Calculated properties

r²SCAN gives CaPt$_3$Al$_5$ in Pnma a volume of 17 Å³/atom.

r²SCAN predicts that SrCa4Al5Sn in P-6m2 has a volume of 26 Å³/atom.

r²SCAN predicts that Zr2Co3Cu in P63/mmc has a volume of 14 Å³/atom.

r²SCAN gives TlUOsO$_6$ in Imma a volume of 17 Å³/atom.

r²SCAN predicts that La$_2$Ge in Pnma has a volume of 32 Å³/atom.

r²SCAN predicts that CaScCu$_2$Si$_2$ in P$\bar{3}$m1 has a volume of 18 Å³/atom.

r²SCAN predicts that MnRhAs$_2$ in Pmc2$_1$ has a volume of 16 Å³/atom.

r²SCAN predicts that Hf$_2$Zr$_3$Ni$_2$ in C2/m has a volume of 19 Å³/atom.

r²SCAN predicts that Y$_2$AuIn in Amm2 has a volume of 26 Å³/atom.

r²SCAN gives Pd$_2$ZrIn in Fm$\bar{3}$m a volume of 18 Å³/atom.

r2SCAN+rVV10 predicts that Ag$_2$AuSbSe$_4$ in I$\bar{4}$ has a volume of 27 Å³/atom.

r²SCAN predicts that Ti$_5$Au$_2$C$_3$ in R$\bar{3}$m has a volume of 13 Å³/atom.

r²SCAN predicts that CsErP$_4$O$_{12}$ in P2$_1$/c has a volume of 13 Å³/atom.

r²SCAN gives Mn$_4$CoPt$_{15}$ in P4/mmm a volume of 15 Å³/atom.

r2SCAN+U gives CsMnMo$_2$O$_8$ in C2/m a volume of 19 Å³/atom.

r²SCAN predicts that PbZr$_2$O$_2$ in I4/mmm has a volume of 16 Å³/atom.

r²SCAN predicts that NiRuTe$_4$ in P2$_1$/c has a volume of 23 Å³/atom.

r2SCAN+rVV10 gives Cs$_2$TiTeS$_2$ in Cmcm a volume of 33 Å³/atom.

r²SCAN gives BaTmNpO6 in P-31c a volume of 17 Å³/atom.

r²SCAN predicts that La$_4$CoInTe in Cmcm has a volume of 32 Å³/atom.

r²SCAN gives Y$_4$CoSb in P2$_1$/m a volume of 27 Å³/atom.

r2SCAN+rVV10 gives LiMn$_3$Se$_2$S$_4$ in P$\bar{3}$m1 a volume of 18 Å³/atom.

r²SCAN predicts that Sr$_2$CuGa$_7$ in P$\bar{4}$m2 has a volume of 20 Å³/atom.

r2SCAN+rVV10 gives C5H5AuClOP in Fdd2 a volume of 12 Å³/atom. When it is measured, the volume is 12.69 Å³/atom (103 K, diffraction).